Simulation summary

crystal	symmetry	system	observed	theory	volume [Å³ per atom]
hexagonal La2PdCuGe2	P-6m2, hexagonal	+2.4% uniaxial strain along [1-100]	-	HSE06	23
D03 Fe3Ge	-	-1.2% uniaxial strain along [111]	unstrained Fe3Ge (P63/mmc): volume = 12.21 Å³/atom (diffraction)	BEEF-vdW	12
Y3NiAg2	C2/m	-	-	PBEsol	22
orthorhombic TaV2Si6	C222, orthorhombic	-	-	HISS	13
InAl3As4	Amm2	-	-	PBEsol	24
tetragonal Mo3Al2	P4/mbm, tetragonal	-	-	r2SCAN	15
tetragonal Rh5Co	P4/mmm, tetragonal	-	-	PET-OMat-S (machine-learned potential)	14
tetragonal InGaAl2Sb4	I-4, tetragonal	-	-	r2SCAN	31
hexagonal V4GaAlN2	P-6m2, hexagonal	-	-	r2SCAN+SOC	12
Ba2Lu2O5	P4/mmm	-1.5% biaxial strain in the (001) plane	-	r2SCAN+D4	17
monoclinic Ba4SnSiS8	Pm, monoclinic	-	-	r2SCAN	29
La3LuS4	Cmmm	-	-	LDA	23
orthorhombic SnSi2CGe2	Imm2, orthorhombic	-	-	optB88-vdW	20
MgHgO2	R-3m	-	-	SG4	13
tetragonal NbRu3	I4/mmm, tetragonal	-	-	optB88-vdW	15
hexagonal hafnium(IV) telluride (HfTe2)	P6_3mc, hexagonal	-	-	r2SCAN+D3(BJ)	31
YPd2Ge2	I4/mmm	-	-	vdW-DF-C09	18
Pd2AuCu2	C2/m	-	-	rev-vdW-DF2	14
rhombohedral Ta2Mn3Be	R-3m, rhombohedral	-	-	HSE06	12
rhombohedral lanthanum(III) sulfide (La2S3)	R-3, rhombohedral	-	La2S3 (Pnma): volume = 25.78 Å³/atom (diffraction)	PET-MAD-S 1.6 (machine-learned potential)	32
LaCN2I	P21/m	-	-	PBEsol	18
tetragonal Ba2SrLa3Ca6	I4mm, tetragonal	+1.5% biaxial strain in the (110) plane	-	r2SCAN	47
CsScSe2	R3m	-	-	N12	28
orthorhombic NbV2C	Cmcm, orthorhombic	-	-	r2SCAN+SOC	12